Computed values

Calculations on Ni3S2 in R32 (+3.6% biaxial strain in the (11-20) plane) with r2SCAN yield a near-Fermi-level density of states (DOS, window half-width ≈ 0.2 eV) of 0.470 states/eV per atom. With PBEsol, we obtain for ordered Zr0.25Ti0.75O2 in Cm, no. 8 a calculated E_g of 2.8 eV. With rev-vdW-DF2, we obtain for SeTeV in P-6m2, no. 187 ((0001) biaxial strain, ε = -2.4%) a net magnetic moment μ of 0.3 μB per atom. With LDA, we obtain for Al2NP in P-6m2, no. 187 a calculated E_g of 0.4 eV. With r2SCAN+SOC, we obtain for C5Nb2Si4 in R-3m, no. 166 (remark: doubtful: it includes the strain energy of another functional's geometry) a ΔE_f of -0.1 eV per atom. Calculations on PtSe4Ta in P2/m, no. 10 with PBE+D3(BJ) yield a ΔE_f of -0.4 eV per atom. With PBE+D2, we obtain for Cl2N2NbSb in R3m, no. 160 a calculated E_g of 0.0 eV. Calculations on AlC2Nb in R-3m, no. 166 with WC (remark: doubtful: it includes the strain energy of another functional's geometry) yield a ΔE_f of -0.1 eV per atom. With GW (G₀W₀@PBE), we obtain for InGaP2 in P3m1 (-4.5% biaxial strain in the (0001) plane, other dimensions held) a calculated E_g of 1.5 eV. In the lab, unstrained Ga0.5In0.5P (alloy, F-43m) shows a band gap of 1.98 eV. Calculations on ordered K0.5Li0.5TaO3 in R3, no. 146 ((0001) biaxial strain, ε = -1.2%) with HSE06@PBE yield a calculated min. direct gap of 4.696 eV. Calculations on ordered LiTa0.5Nb0.5O3 in R3, no. 146 with PBE yield a volume of 11 Å³/atom. With r2SCAN, we obtain for Ba3O9Ti2Zr in Cmmm, no. 65 (remark: doubtful) a hole eff. mass (directional harmonic avg.) of 1.411 m_e. With HSE06@PBE, we obtain for 2H epsilon-gallium(II) selenide a calculated E_g of 1.5 eV. Experiment gives it a band gap of 2.0 eV (300 K). Calculations on ordered YIn0.5Al0.5N2 in P3m1, no. 156 with PBEsol yield a crystallographic density D_x of 5.070 g/cm³, a mean nearest-neighbor separation of 2.084 angstrom, an a of 3.597 angstrom, a lattice constant c of 10.98 angstrom and a ⟨d⟩ from the Y site to its 4 NNs of 2.207 angstrom. Calculations on Al4PtZn in I422, no. 97 (uniaxial strain ∥ [001]: +1.6%) with r2SCAN yield a calculated E_g of 0.0 eV. With PBEsol, we obtain for galena (lead(II) sulfide) (uniaxial strain ∥ [110]: +2%) (remark: doubtful: the gap is so narrow that the bands may be crossed or inverted) a calculated E_g of 0.1 eV. As measured, unstrained PbS (Fm-3m) has a band gap of 0.42 eV (300 K). With WC, we obtain for MgZn5O6 in P-3m1 (-3% uniaxial strain along [11-20], other dimensions held) a calculated min. direct gap of 1.601 eV. Calculations on Al2GaN3 in Cm, no. 8 with PBEsol yield a hole eff. mass (directional harmonic avg.) of 0.624 m_e. Calculations on BaO9Sr2Ti3 in P-3m1, no. 164 with MACE-MPA-0 (machine-learned potential) yield a ΔE_f of -3.3 eV per atom. Calculations on Al3N4Y in Cm, no. 8 with PBEsol yield a ΔE_f of -1.4 eV per atom. With PBE, we obtain for wurtzite aluminum antimonide an a of 4.395 angstrom, a lattice constant c of 7.232 angstrom, a crystallographic density D_x of 4.084 g/cm³ and a mean nearest-neighbor separation of 2.696 angstrom. Measurements on AlSb (cubic, F-43m) find a density of 4.26 g/cm³ (298 K). Calculations on α-quartz silicon dioxide (uniaxial strain ∥ [0001]: +2%) with PBE yield an ε_s of 5. Experimentally, unstrained SiO2 (hexagonal, P3121) has a static permittivity of 4.5 (at 1 MHz). With rev-vdW-DF2, we obtain for MoPdTe4 in P-3m1, no. 164 (at 1 GPa) a volume of 25 Å³/atom. With BLYP, we obtain for cubic perovskite strontium hafnate (at 9 GPa) (remark: doubtful) a hole eff. mass (directional harmonic avg.) of 1.294 m_e.